Calculated properties

optB86b-vdW predicts that beta-PbO [Pbcm] has a mean atomic volume of 19.5 Å³ per atom. In experiments on it, the volume is 19.22 Å³/atom (diffraction).

r²SCAN gives the copper sulfide CuS2 [#58] a mean atomic volume of 16.4 Å³ per atom. Experimentally, CuS2 (P21) has a volume of 15.46 Å³/atom (293 K, diffraction).

r²SCAN gives SrRhSb [P21/c] a mean atomic volume of 26.1 Å³ per atom.

r2SCAN+rVV10 gives MgGe2B2O8 [#2] a mean atomic volume of 9.4 Å³ per atom.

HSE06 predicts that the yttrium aluminum nitride YAl7N8 [#8] has a mean atomic volume of 11.2 Å³ per atom.

r2SCAN+rVV10 gives the K-Au-In compound KAu6In4 [#174] a mean atomic volume of 21.7 Å³ per atom.

r2SCAN+rVV10 predicts that Ca35PtN12Te18 [#1] has a mean atomic volume of 24.4 Å³ per atom.

HSE06 gives the magnesium hafnium oxide Mg2HfO4 [#91] a mean atomic volume of 11.7 Å³ per atom.

optB86b-vdW predicts that HfSeS [P3m1] has a mean atomic volume of 23.5 Å³ per atom.

r²SCAN gives Sr3SeO6 [#148] a mean atomic volume of 13.8 Å³ per atom.

HSE06 predicts that the barium hafnium oxide Ba3Hf2O7 [#139] has a mean atomic volume of 15.8 Å³ per atom.

r2SCANh predicts that Sr24W7PO48 [#2] has a mean atomic volume of 14.0 Å³ per atom.